Calculated properties

Q: What does rev-vdW-DF2 give for LuZrGe4 (Pm)?
A: The density of states within about 0.2 eV of the Fermi level is 0.293 states/eV per atom.

Task: estimate the DFT-r2SCAN result for Sr2Au4ZnGaIn2 (C222).
Answer: bulk modulus 70 GPa

Task: estimate the BEEF-vdW result for PbCdSn2Se4 (P2/m) ((001) in-plane biaxial strain of +0.8%).
Answer: volume 28.5 Å³/atom

Task: estimate the HSEsol result for PbSi3CGe3 (Pmm2).
Answer: volume 19.8 Å³/atom

Task: estimate the DFT-r2SCAN result for BaMgTeSe (Pm).
Answer: static dielectric constant 15.4

Task: estimate the HSE06+D3(BJ) result for β-gallium selenide.
Answer: calculated band gap 1.87 eV
As measured, it has a band gap of 2.09 eV (hexagonal).

Task: estimate the DFT-HSE06 result for Ni2CuSn (P4/mmm).
Answer: volume 13.0 Å³/atom
In experiments on Ni2CuSn (Fm-3m), the volume is 13.05 Å³/atom (diffraction).

Task: estimate the DFT-PBEsol result for Ta6GaSi (Pm-3).
Answer: density 14.80 g/cm³, mean distance to the nearest neighbour 2.607 Å, lattice constant a 5.101 Å and mean distance from the Ta site to its 14 nearest neighbours 2.964 Å